NaAlSi (P4/nmm): theory against experiment

Lattice constant a. Experiment gives 4.122 Å (anti-PbFCl type, tetragonal, XRD) and 4.125 Å (tetragonal anti-PbFCl type, single crystal, single-crystal X-ray diffraction). Calculations give 4.133 Å with DFT (PBE), 4.069 Å with DFT-LDA, 4.106 Å with DFT (PBEsol) and 4.107 Å with r2SCAN meta-GGA.

Volume. Experiment gives 21.03 Å³/atom (diffraction). Calculations give 20.61 Å³/atom with r2SCAN meta-GGA, 19.57 Å³/atom with PBEsol+D3(BJ), 20.93 Å³/atom with vdW-DF-cx, 20.51 Å³/atom with DFT (PBEsol), 20.99 Å³/atom with DFT (PBE), 20.6 Å³/atom with r²SCANh, 19.96 Å³/atom with PBE+D3(BJ), 19.83 Å³/atom with DFT-LDA, 20.61 Å³/atom with PET-MAD-S 1.6 (machine-learned potential), 21.25 Å³/atom with SevenNet-0 (machine-learned potential), 20.81 Å³/atom with SevenNet-l3i5 (machine-learned potential), 20.4 Å³/atom with MACE-MPA-0 (machine-learned potential), 20.69 Å³/atom with WC and 20.55 Å³/atom with PET-OMAD-S (machine-learned potential).

Band gap. In the lab it is 0 eV (a metal, no gap). Calculations give 0.00 eV with PBE+D3(BJ), 0.00 eV with MS2, 0.00 eV with AM05, 0.00 eV with rev-vdW-DF2, 0.00 eV with PBEsol+D3(BJ), 0.00 eV with RPBE, 0.00 eV with DFT (PBE), 0.00 eV with DFT-LDA, 0.00 eV with r2SCAN meta-GGA, 0.00 eV with revPBE+D3(BJ), 0.00 eV with HSE06 hybrid DFT, 0.00 eV with PW91, 0.00 eV with vdW-DF-cx and 0.00 eV with DFT (PBEsol).